Simulation summary

formula  symmetry  case  functional  remark  result  experiment
KLaHf2O6  Fm-3m  at 3 GPa  MACE-MPA-0 (machine-learned potential)  -  cell volume per atom 13.8 Å³ per atom  -
CuAu-ordered In0.5Ga0.5P  -  -2% biaxial strain in the (001) plane  GFN1-xTB (tight binding)  -  E_strained − E_unstrained 6.003 meV atom⁻¹; average of the two in-plane principal stresses (tension taken as positive) -2.036 GPa  -
ordered Ta0.5Nb0.5WO4  Pm, monoclinic  -  LDA  -  computed band-gap energy 0.00 eV  -
Ti3TaSi2Ge2  Pmmm, orthorhombic  -  PBEsol  -  density of states within about 0.2 eV of the Fermi energy 0.609 states/eV per atom  -
lithium chromium oxide  C2/m, monoclinic  -  PET-OMat-S (machine-learned potential)  doubtful  cell volume per atom 9.2 Å³ per atom  LiCrO2 (R-3m): volume = 8.76 Å³/atom (diffraction)
BiTaC2 (bismuth tantalum carbide)  R3m, rhombohedral  -  PBE+D3(BJ)  -  cell volume per atom 18.5 Å³ per atom  -
AlWN2 (aluminum tungsten nitride)  P-6m2, hexagonal  -  rSCAN  -  computed band-gap energy 0.00 eV  -
CsInNb2O7 (cesium indium niobium oxide)  P4/mmm, tetragonal  on the lattice of CsLaNb2O7  r2SCAN  -  computed band-gap energy 0.47 eV  -